Experiment gives NiS2 (Pa-3) an ordered moment of 1.17 μB (for Ni, 4.2 K, neutron powder diffraction). At the DFT (r2SCAN) level, pyrite-type nickel disulfide shows a maximum on-site magnetic moment of 1.31 Bohr magnetons, a μ_0M_s of 0.00 T and a ferromagnetic stabilization energy relative to the lowest competing magnetic order of -90 meV per magnetic atom.

At the hybrid DFT (HSE06) level, SnW2O7 (space group P2/c) shows an atomic volume of 13 Å³/atom.